{"formula": "Ba2O6SrW", "sg": "F-43m, #216", "xc": "r²SCAN", "volume [Å3/atom]": 17.1}
{"formula": "HgLiNa2", "sg": "F-43m, #216", "xc": "r²SCAN", "volume [Å3/atom]": 23.9}
{"formula": "VNi3P", "sg": "P4/nmm", "xc": "r2SCAN+rVV10", "volume [Å3/atom]": 11.0}
{"formula": "Cs2NiRhO6", "sg": "C2/c", "xc": "r2SCAN+U", "volume [Å3/atom]": 18.3}
{"formula": "Bi2O7Si2", "sg": "P-1, #2", "xc": "GGA-PBE", "volume [Å3/atom]": 14.2}
{"formula": "C5Sc2W3", "sg": "P6_3/mmc, #194", "xc": "GGA-PBE", "volume [Å3/atom]": 11.0}
{"formula": "AgPb2Pt2Y2", "sg": "P-4m2, #115", "xc": "r²SCAN", "volume [Å3/atom]": 22.8}
{"formula": "Ag6Cl8Pd", "sg": "Fm-3m, #225", "xc": "r²SCAN", "volume [Å3/atom]": 22.4}
{"formula": "Yb2AlSi2", "sg": "Immm", "xc": "r²SCAN", "volume [Å3/atom]": 20.2, "observed": "Yb2AlSi2 (P4/mbm): volume 19.34 Å³/atom (diffraction)"}
{"formula": "SrTe3Zr", "sg": "Pnma, #62", "xc": "r2SCAN+rVV10", "volume [Å3/atom]": 31.9}
{"formula": "CoMg2O4", "sg": "Fd-3m, #227", "xc": "r2SCAN+U", "volume [Å3/atom]": 10.3}
{"formula": "CsLuF4", "sg": "C2221", "xc": "r²SCAN", "volume [Å3/atom]": 17.5}
{"formula": "orthorhombic copper monotelluride", "xc": "r²SCAN", "volume [Å3/atom]": 24.1, "observed": "volume 22.45 Å³/atom (diffraction)"}
{"formula": "magnesium fluoride", "sg": "Pnma, #62", "case": "spin-restricted", "xc": "r2SCAN+U", "volume [Å3/atom]": 11.6, "observed": "MgF2 (P42/mnm): volume 10.88 Å³/atom (diffraction)"}
{"formula": "cubic perovskite rubidium lead trichloride", "sg": "Pm-3m, #221", "xc": "r²SCAN", "volume [Å3/atom]": 36.1}
{"formula": "MnN3PZn", "sg": "P2_1, #4", "xc": "r2SCAN+rVV10", "volume [Å3/atom]": 10.7}
{"formula": "CePtSi", "sg": "P-6m2, #187", "xc": "GGA-PBE", "volume [Å3/atom]": 20.6}
{"formula": "Cl3PdTl", "sg": "Pm-3m, #221", "xc": "r2SCAN+rVV10", "volume [Å3/atom]": 23.3}
{"formula": "As6Ba3Mn4Pd2", "sg": "I4/mmm, #139", "xc": "r²SCAN", "volume [Å3/atom]": 23.2}
{"formula": "LiLa2FeO6", "sg": "R-3", "xc": "r2SCAN+U", "volume [Å3/atom]": 11.3}
{"formula": "Al2SiO4F2", "sg": "P21/m", "xc": "GGA-PBE", "volume [Å3/atom]": 10.2, "observed": "Al2SiO4F2 (Pnma): volume 9.57 Å³/atom (298 K, diffraction)"}
{"formula": "BNiW", "sg": "Pnma, #62", "xc": "r²SCAN", "volume [Å3/atom]": 10.2}
{"formula": "Cs3VF5", "sg": "P63/mcm", "xc": "r2SCAN+U", "volume [Å3/atom]": 21.2}
{"formula": "AlCo8", "sg": "I4/mmm, #139", "xc": "r²SCAN", "volume [Å3/atom]": 11.1}
{"formula": "Li5Mn2P2Sb", "sg": "I4/mmm, #139", "xc": "r2SCAN+rVV10", "volume [Å3/atom]": 16.5}
{"formula": "BiKP2S6", "sg": "P2_1, #4", "xc": "r2SCAN+rVV10", "volume [Å3/atom]": 23.9, "observed": "volume 24.25 Å³/atom (293 K, diffraction)"}
{"formula": "Cl4CoLi2", "sg": "Fd-3m, #227", "xc": "r2SCAN+U", "volume [Å3/atom]": 19.8}
{"formula": "O6Ra2TcTi", "sg": "Amm2, #38", "xc": "r2SCAN+U", "volume [Å3/atom]": 13.6}
{"formula": "La4O7Pd", "sg": "C2/m, #12", "xc": "GGA-PBE", "volume [Å3/atom]": 15.7, "observed": "volume 15.51 Å³/atom (diffraction)"}
{"formula": "Cr2KSe4Tl", "sg": "P2/m, #10", "xc": "r²SCAN", "volume [Å3/atom]": 23.5}
{"formula": "BHS", "sg": "P2_13, #198", "xc": "GGA-PBE", "volume [Å3/atom]": 11.1}
{"formula": "CCl2O3Tl4", "sg": "Amm2, #38", "xc": "r2SCAN+rVV10", "volume [Å3/atom]": 22.3}